Calculated properties

GFN1-xTB (tight binding) predicts that B1 TiC (+1% [111] uniaxial strain) has a volume of 9.8 Å³/atom. Experiment gives unstrained TiC (Fm-3m) a volume of 10.13 Å³/atom (diffraction).

HSE06 hybrid DFT gives La$_{3}$O$_{2}$S (P-3m1) a density of states within about 0.2 eV of the Fermi level of 0.320 states/eV per atom.

r²SCANh predicts that AlSiTe (R-3m) (sheared by +4.5% between the [1-100] and [0001] axes) has a calculated band gap of 1.43 eV.

PET-OMAD-S (machine-learned potential) predicts that Ga$_{2}$AlP$_{2}$As (P-3m1) has a bulk modulus of 89 GPa.

rVV10 gives ZrSn2SSe5 (P3m1) a mean electron mass of 0.43 m_e.

HSE06 hybrid DFT predicts that AgTaCl$_{6}$ (R-3) (1 GPa) has a lowest optical phonon at the zone centre (negative if imaginary) of 40.18 cm⁻¹.

r2SCAN meta-GGA gives Sc$_{2}$CS (R-3m) a volume of 15.3 Å³/atom.

HSE06 hybrid DFT predicts that CaIn$_{2}$PbBr$_{6}$ (R3) (+1.5% [0001] uniaxial strain) has a calculated smallest direct gap of 3.878 eV.

DFT-LDA predicts that AgPt5 (C2/m) has a density of states within about 0.2 eV of the Fermi level of 1.266 states/eV per atom.

MACE-MPA-0 (machine-learned potential) gives BaSr$_{2}$H$_{3}$O$_{3}$Br$_{3}$ (R3) an energy of formation of -2.16 eV/atom.

HSE06 hybrid DFT predicts that Nb$_{5}$VIn$_{2}$ (I4/mmm) has a density of states within about 0.4 eV of the Fermi level of 0.445 states/eV per atom, a shear modulus (Hill average) of 55.40 GPa, a Young's modulus (Hill average) of 148.3 GPa, a highest zone-centre vibration of the computed cell of 255.4 cm⁻¹, an energy of mixing from Nb3In and V3In in the P4/mmm structure of 17.99 meV/atom and a Poisson's ratio (Hill average) of 0.339.

optB88-vdW predicts that Ir2SnPb3 (Pn-3m) (+4.5% shear strain between [001] and [110]) (remark: doubtful) has an energy relative to the unstrained cell of 2.405 meV/atom.

r²SCAN0 predicts that Al$_{3}$As$_{2}$P (P3m1) has a calculated smallest direct gap of 4.065 eV.

r2SCAN meta-GGA predicts that BaSn$_{2}$S$_{3}$ (C2/c) has a calculated smallest direct gap of 1.864 eV.

SevenNet-l3i5 (machine-learned potential) gives L12 TaCo$_{3}$ an energy of formation of -0.27 eV/atom.

RS-DDH gives AcKSe$_{2}$ (R-3m) ((0001) biaxial strain, ε = -3%) a calculated band gap of 3.65 eV.

r2SCAN meta-GGA predicts that CaAuF$_{5}$ (P-1) has a calculated band gap of 2.97 eV.

GGA-PBEsol predicts that VMo (P4/mmm) (superlattice with 3/3 periodicity) has a phonon-limited resistivity at 300 K of 9.9 μΩ cm.

PET-MAD-S 1.6 (machine-learned potential) predicts that MgZn$_{2}$O$_{3}$ (I4/mmm) (4.5 GPa) has a mean lattice thermal conductivity at 300 K of 17.47 W/(m K), a lattice thermal conductivity across the c axis at 300 K of 18.95 W/(m K) and a mean lattice thermal conductivity at 300 K with a single isotope of each element of 17.85 W/(m K).

optPBE-vdW predicts that LaYAl2 (Amm2) (on the lattice of LaYGa2) has a density of states within about 0.2 eV of the Fermi level of 0.948 states/eV per atom and a mean Fermi velocity of 2.227 10⁵ m/s.

GGA-PBEsol predicts that K$_{2}$Na$_{2}$ZrS$_{3}$Se (Cm) has a bulk modulus of 16 GPa.

r2SCAN meta-GGA gives Rb2SeO2F4 (I4/mmm) a volume of 17.4 Å³/atom.

r2SCAN meta-GGA predicts that AgIn2PSe2 (I-4m2) (remark: without LO-TO splitting) has a top optical phonon of 313 cm-1.

r²SCAN+SOC gives ZnPd$_{2}$Cu (Fm-3m) ((110) biaxial strain, ε = -0.8%) a density of states within about 0.2 eV of the Fermi level of 0.163 states/eV per atom, a mean Fermi velocity of 10.12 10⁵ m/s, an energy relative to the unstrained cell of 1.624 meV/atom and a mean in-plane stress, positive in tension of -2.438 GPa.